C5Si3 [P-43m, no. 215], biaxially strained by -1.5% in the (001) plane
functional: WC
remark: without LO-TO splitting
highest zone-center phonon: 917 cm-1

Mo2Si8TiW [I-4m2, no. 119]
functional: AM05
formation energy: -0.60 eV/atom

CrMoN2 [P-3m1, no. 164]
functional: DFT (PBE)
remark: doubtful
lowest optical phonon at the zone centre (negative if imaginary): 171.8 cm⁻¹

Ce2O6Zr [P-3m1, no. 164], +1.6% equibiaxial strain in (0001), other strain components zero
functional: DFT (PBE)
energy relative to the unstrained cell: 7.392 meV/atom
mean in-plane stress, positive in tension: 6.098 GPa

HgSSeZn [P3m1, no. 156]
functional: DFT (PBEsol)
formation energy: -0.42 eV/atom

MoS8W3 [P-6m2, no. 187], at a pressure of 3 GPa
functional: GFN1-xTB (tight binding)
electron effective mass: 0.95 m_e

Co6Ga2Mn3Sn [P-3m1, no. 164]
functional: DFT (PBE)
remark: doubtful
magnetic moment: 0.52 μB/atom

anti-CdCl2-type Cs2O, biaxially strained by -1.5% in the (0001) plane
functional: revPBE+D3(BJ)
calculated smallest direct gap: 1.685 eV
measured: unstrained Cs2O (R-3m): smallest direct gap 2.2 eV (powder, 4.2 K, optical absorption)

Na3As-type Rb3Sb
functional: DFT (PBEsol)
lattice constant a: 6.289 Å
lattice constant c: 11.13 Å
density: 3.295 g/cm³
mean distance to the nearest neighbour: 3.662 Å
shortest distance from Sb to its first shell of neighbours: 3.631 Å
longest distance from Sb to its first shell of neighbours: 4.084 Å
measured: a = 6.28 Å (Na3As type); Rb3Sb (cubic): density 3.64 g/cm³ (X-ray density)

Co3Pd [P-6m2]
functional: EAM (force field)
volume: 12.2 Å³/atom

B1 AlN
functional: PET-OMAD-S (machine-learned potential)
shear modulus (Hill average): 222.2 GPa
Young's modulus (Hill average): 515.1 GPa
elastic constant C11: 441.1 GPa
elastic constant C12: 157.6 GPa
elastic constant C44: 300.2 GPa
Poisson's ratio (Hill average): 0.159
measured: AlN (P63mc): shear modulus 126 GPa (ceramic, hot-pressed), Young's modulus 310 GPa (ceramic, 99.8% pure), Poisson's ratio 0.238 (ceramic, hot pressed, 1% porosity)

C5Hf6 [C2/m, no. 12], biaxially strained by +0.8% in the (001) plane
functional: DFT (PBEsol)
volume: 13.6 Å³/atom

TiC [Fm-3m], on the lattice of VC
functional: DFT (r2SCAN)
density of states within about 0.2 eV of the Fermi level: 0.119 states/eV per atom

Mg5ZnO6 [Cmmm]
functional: MACE-MPA-0 (machine-learned potential)
formation energy: -2.60 eV/atom

Zn2SeTe [Amm2]
functional: DFT (PBE)
formation energy: -0.31 eV/atom

IrAl5 [R-3c]
functional: DFT (PBEsol)
volume: 14.9 Å³/atom